formula, symmetry, system, functional, atomic volume [Å3/atom], measured
hexagonal CaTl2Bi2, P6_3/mmc, -, DFT-LDA, 34, -
W4IrRh3, Fmm2, -, DFT (PBEsol), 15, -
La3Hg3Sb4, I-43d, -, PET-OMat-S (machine-learned potential), 29, -
tetragonal Y2Pt2In, P4/mbm, -, rMS-RPBEl, 22, -
beta-quartz silicon dioxide, -, "ε_[0001] = -2.4%, uniaxial", MACE-MPA-0 (machine-learned potential), 14, unstrained SiO2 (P6222): volume 13.23 Å³/atom (diffraction)
hexagonal CaAgAs, P-6m2, -, SevenNet-l3i5 (machine-learned potential), 24, CaAgAs (P-62m): volume 21.32 Å³/atom (diffraction)
orthorhombic Sc3CoAg2, Cmmm, +2.4% (001) biaxial strain, DFT (PBEsol), 18, -
orthorhombic MgAl2Te4, Ama2, -, MACE-MPA-0 (machine-learned potential), 34, -
orthorhombic FePtPd3Ir3, Pmm2, moments aligned in the same direction, DFT-LDA, 14, -
orthorhombic SnSi4, Imm2, -, GFN1-xTB (tight binding), 24, -
TaPd6Al, P4/mmm, +1% uniaxial strain along [001], EAM (force field), 15, -
tetragonal PtCo3Al4, P4/mmm, "ε_[110] = +0.75%, uniaxial", DFT (PBEsol), 12, -